Crystal & Symmetry & Case & Theory & Remark & Result & experimental value \\
\hline
RhTeBr & P2_1/m, no. 11 & 2D slab, thickness 1 layer & r2SCAN+D3(BJ) & - & harmonic mean of the directional hole effective masses 0.918 m0 & - \\
Ni2Sn3 & - & (0001) slab, thickness ~11 Å, Pd replacing the outermost Ni atoms & r2SCAN & - & density of states N(E) averaged over approximately EF ± 0.2 eV 0.502 states/eV per atom & - \\
Ti3Ge & Cmcm, no. 63 & - & PET-MAD-S 1.6 (machine-learned potential) & - & ΔEf -0.46 eV/atom & - \\
Cd2Zn3SSe4 & R3m & In substituting for Cd (next to 3 S and 1 Se), 1 in 8 & r2SCAN+D4 & - & substitution energy E_sub 1.24 eV & - \\
Ag3As2O8 & P-1, no. 2 & neutral O vacancy (V_O) (site 4 of 4), 26-atom supercell & r2SCAN & - & density of states N(E) averaged over approximately EF ± 0.4 eV 0.292 states/eV per atom & - \\
Ni2Zr3Ge4(010) surface & C2/m, no. 12 & 8.0-Å-thick slab & r2SCAN & - & vacuum work function 4.29 eV & - \\
In3Se2(10-11) surface & R-3m, no. 166 & 10.5-Å-thick slab & HSE06 & doubtful: it includes the strain energy of another functional's geometry & γ_surf 0.40 J m⁻² & - \\
Ir2Rh(001) surface & Immm, no. 71 & 16.2-Å-thick slab & r2SCAN & - & γ_surf 3.37 J m⁻² & - \\
TiAu2 & I4/mmm, no. 139 & Lu-for-Au substitution (Lu_Au), 1/18 substitution & r2SCAN & - & lattice parameter a 3.443 Å; c-axis length 8.745 Å; average nearest-neighbor distance at the 10-coordinate dopant site 2.906 Å; relative change in volume per atom 2.417 % & - \\
Ca4Ir(001) surface & I4_1/amd, no. 141 & 4.0-Å-thick slab & r2SCAN+SOC & doubtful: it includes the strain energy of another functional's geometry & γ_surf 0.48 J m⁻² & - \\
Ta2BSe2 & R-3m, no. 166 & 2D slab, thickness 1 layer & rev-vdW-DF2 & doubtful: it includes the strain energy of another functional's geometry & ΔEf -0.79 eV/atom & - \\
VPd2NiGe2 & P21/m & (100) surface, 6.2 Å film & PBEsol & - & density of states N(E) averaged over approximately EF ± 0.2 eV 0.810 states/eV per atom & - \\
TiNi4P2(001) surface & P4_2/mnm, no. 136 & 5.3-Å-thick slab & r2SCAN+rVV10 & - & density of states N(E) averaged over approximately EF ± 0.2 eV 0.953 states/eV per atom & - \\
M'-type lutetium tantalate & - & - & OFR2 & - & volume per atom 11.8 Å³/atom & volume 11.92 Å³/atom (diffraction) \\
Ni8Sn2Sb(001) surface & Immm, no. 71 & 10.9-Å-thick slab & PET-OMat-S (machine-learned potential) & - & γ_surf 1.77 J m⁻² & - \\
L21 TaCo2Al & - & Sb-for-Co substitution (Sb_Co), 1/16 substitution & PBEsol & - & substitution energy E_sub 3.75 eV & - \\